DFT results

* TaRhP in Pnma, orthorhombic: r²SCAN (remark: metallic, and in good metals electrons carry most of the heat) bulk over shear modulus 3.17, longitudinal sound speed 5.45 km/s, transverse sound speed 2.57 km/s, mean sound speed 2.89 km/s, Debye temperature 356 K, minimum lattice thermal conductivity 1.0 W/(m K)
* C12H11N5O in P21, monoclinic: r2SCAN+rVV10 distance to the next valence band 0.00 eV
* type-I clathrate NaBa3Si23: r²SCAN wavelength (dip in reflectance) 620 nm, reflectance (dip in reflectance) 27 %
* La8Rh2Ir3 in C2/m, monoclinic: r²SCAN states at the Fermi level 0.61 per eV per atom
* C11H11NO3 in P-1, triclinic: r2SCAN+rVV10 nearest neighbours (H–N) 1.04 Å, nearest neighbours (C–H) 1.08 Å, nearest neighbours (C–O) 1.20 Å, nearest neighbours (C–C) 1.34 Å, nearest neighbours (C–N) 1.36 Å
* PbSbO2Br in Cmcm, orthorhombic: HSE theoretical least direct gap 2.83 eV, theoretical band gap with spin-orbit coupling 2.67 eV, theoretical least direct gap with spin-orbit coupling 2.67 eV; vs lab value: PbSbO2Br (alloy, I4/mmm): band gap 2.67 eV (UV/Vis diffuse reflectance)
* C13H18N4O2 in P-1: r2SCAN+rVV10 hole mass (along a) 1.3 m_e
* KV(HPO3)2 in Cmc21: r2SCAN+U electron effective mass 4.20 electron masses